r2SCANh predicts that ordered In$_{0.5}$Al$_{0.5}$Sb (P$\bar{4}$m2) has a calculated band gap of 1.43 eV.
HSE06 predicts that BeSc$_{2}$GeS$_{6}$ (P2$_{1}$/c) has a calculated band gap of 2.60 eV.
HSE06 gives LaAgAlTaO$_{6}$ (F$\bar{4}$3m) a calculated band gap of 4.21 eV.
HSE06 predicts that Zn$_{24}$S$_{23}$ (Pm) has a calculated band gap of 3.09 eV.
optB88-vdW gives Ag$_{2}$VO$_{3}$(OH) (P2$_{1}$) a calculated band gap of 1.33 eV.
r2SCAN predicts that ZnSc2Se4 (Pnma) has a calculated band gap of 1.51 eV. Experiment gives ZnSc2Se4 (Fd-3m) a band gap of 1.35 eV (powder, diffuse reflectance).
HSE06 predicts that LaGdO3 (P3m1) has a calculated band gap of 5.28 eV.
r2SCAN predicts that TlV$_{8}$Se$_{14}$S$_{2}$ (Pmm2) has a calculated band gap of 0.22 eV.
HSE06 predicts that RhSnF$_{7}$ (Imma) has a calculated band gap of 3.47 eV.
PBEsol gives CsRbSiTe$_{3}$ (P$\bar{1}$) a calculated band gap of 1.12 eV.
HSE06 predicts that LaSiO$_{2}$N (C2/c) has a calculated band gap of 5.27 eV.
HSE06 predicts that GeSi$_{2}$ (I4$_{1}$/amd) has a calculated band gap of 1.03 eV.
HSE06 gives CaCdTeO$_{5}$ (C2) a calculated band gap of 3.12 eV.
HSE06 gives Na$_{2}$PtTe$_{3}$ (C2/m) a calculated band gap of 0.71 eV.
HSE06 gives KNaBaO$_{2}$ (P2$_{1}$/m) a calculated band gap of 4.09 eV.
HSE06 gives wurtzite-stannite Cu$_{2}$ZnSnS$_{4}$ a calculated band gap of 1.34 eV.